DFT results

PBEsol predicts that ordered Ta0.5Nb0.5Co3 in Fm-3m, #225 has a D(E) averaged from about 0.4 eV below to about 0.4 eV above EF of 1.080 states/eV per atom. r2SCAN gives the Ge_{P} defect (site 3 of 4) in ordered InP0.8As0.2 in Cm, #8 (1 out of 12) an a-axis length of 7.301 angstrom, a lattice constant b of 4.216 angstrom, a c of 17.37 angstrom, a mean distance between the dopant and its 4 nearest neighbours of 2.593 angstrom and an atomic volume change ΔΩ/Ω0 of 0.765 %. GLLB-SC gives ordered Mg0.5Zn0.5Br2 in C2/m, #12 (remark: doubtful) a hole effective mass (harmonic mean over directions) of 1.167 m0. EAM (force field) predicts that Ti2CuAl in Cmmm, #65 has a bulk elastic modulus of 102 GPa. PBEsol predicts that a 2D slab of tungsten disulfide (WS2) has an ω_max(Γ) of the simulation cell of 438.3 1/cm. LDA gives Ti2NbN3(001) surface in I4/mmm, #139 (6.4-Å-thick slab) a surface formation energy of 1.8 J/m^2. PBE gives a 2D slab of CdGeBr4Cl2 (remark: doubtful) a hole effective mass (harmonic mean over directions) of 2.104 m0. PBE+D3(BJ) predicts that a sheet of Sb4Se3Te3 in Pm (1 layer) has a formation energy from the elements of -0.1 eV/atom. r2SCAN gives the neutral Ge_{i} defect in ordered Ge0.375Si0.625 in Amm2, #38 (cell size N_atoms = 32) a largest displacement magnitude among host-lattice atoms of 0.139 angstrom. LDA gives YGaAlN3 in Cm, #8 a calculated widest gap in the density of states around EF of 2.189 eV and a calculated ε(lowest unoccupied) − ε(highest occupied) of 2.189 eV. r2SCAN predicts that CuZn(11-20) surface in R-3m, #166 (5.3-Å-thick slab) has a D(E) averaged from about 0.2 eV below to about 0.2 eV above EF of 0.311 states/eV per atom. SevenNet-0+D3(BJ) (machine-learned potential) predicts that Sn3S2Se4 in Cm, #8 has a bulk elastic modulus of 37 GPa. HSE06@PBE gives a sheet of alpha-GeSe in Pnma (4 layers) an IP of 4.8 eV. Experiment gives GeSe (orthorhombic layered, Pnma) an ionisation energy of 5.48 eV (XPS). WC predicts that TiCrO4(100) surface in Pmn21, #31 (4.4-Å-thick slab) has a total magnetic moment per atom of 0.3 μ_B/atom. PBEsol predicts that PtPdGe2 in Pmc21, #26 has a calculated band gap of 0.0 eV. optB86b-vdW gives a sheet of 1T-TiTe2 in P-3m1 (3 layers) a workfunction of 5.1 eV. When TiTe2 (1T-CdI2 type, P-3m1) is measured, the work function is 5.5 eV ((001) face, very-low-energy electron diffraction). PBE gives Se substituting for S in a sheet of TaS2 (1 in 24) (remark: doubtful: it includes the strain energy of another functional's geometry) a ΔE_sub of 0.4 eV. PBE gives ordered Ga0.5In0.5Sb(11-20) surface in P3m1, #156 (9.1-Å-thick slab) an IP of 4.8 eV. LDA gives the (010) surface of TiSi in Cmmm (4.1 Å film) a workfunction of 3.9 eV. PBEsol predicts that L12 MnPt3 has a D(E) averaged from about 0.2 eV below to about 0.2 eV above EF of 0.804 states/eV per atom, a mean Fermi speed of 4.111 10⁵ m/s, a spin polarization near EF of 28.92 % and a maximum local spin moment of 3.705 μ_B. In the lab, it shows an ordered moment of 3.6 μB (Cu3Au type, for Mn, 77 K, atomically ordered). PBE gives the Ga_{Sn} defect in a sheet of SnAsSe3 (1 out of 6) (remark: doubtful) a net spin magnetization integrated over the cell of 0.500 μ_B and a maximum local spin moment of 0.054 μ_B. LDA predicts that ordered ZnTe0.25Se0.75 in P-43m, #215 has a hole effective mass (harmonic mean over directions) of 0.184 m0. LDA gives CuPt-ordered InAs0.5Sb0.5(11-20) surface (8.8-Å-thick slab) a mean distance to the closest neighbouring atom of 2.641 angstrom, a z_max − z_min of the slab's atomic positions of 7.561 angstrom and a shortest interatomic distance of 2.590 angstrom. optB88-vdW predicts that SrZrBi2(11-20) surface in R-3m, #166 (8.6-Å-thick slab) has an EA of 3.9 eV. PBEsol predicts that full-Heusler Co2FeSi has a maximum local spin moment of 2.649 μ_B. Experiment gives it an ordered moment of 2.6 μB (L2_1 full Heusler, for Fe, 300 K, XMCD at L2). r2SCAN gives trigonal tellurium(0001) surface in P3221, #154 (21.9-Å-thick slab) (remark: doubtful: it includes the strain energy of another functional's geometry) a surface formation energy of 0.5 J/m^2. PBEsol gives AgCu(001) surface in C2/m, #12 (8.6-Å-thick slab) a D(E) averaged from about 0.2 eV below to about 0.2 eV above EF of 0.312 states/eV per atom. PBEsol predicts that a 2D slab of gallium telluride (GaTe) has an average in-plane Young's modulus Y2D of 58.72 N/m. PBE gives perovskite potassium nickel trifluoride a maximum local spin moment of 1.568 μ_B. As measured, it has an ordered moment of 2.2 μB (perovskite, for Ni). PBEsol gives Ge5C3(010) surface in Cm, #8 (5.0-Å-thick slab) a mean distance to the closest neighbouring atom of 1.882 angstrom, a z_max − z_min of the slab's atomic positions of 4.685 angstrom and a shortest interatomic distance of 1.325 angstrom. PBEsol gives Cd substituting for Al (4-fold site) in PtZnGa2Al2 in R3m (12.5% Cd) a D(E) averaged from about 0.4 eV below to about 0.4 eV above EF of 0.321 states/eV per atom. LDA predicts that the Al_{Mg} defect in ordered Mg0.5Zn0.5O in P3m1, #156 (-1.5% (0001) epitaxial strain, dopant fraction 1/9) (remark: doubtful: it includes the strain energy of another functional's geometry) has a ΔE_sub of 0.0 eV.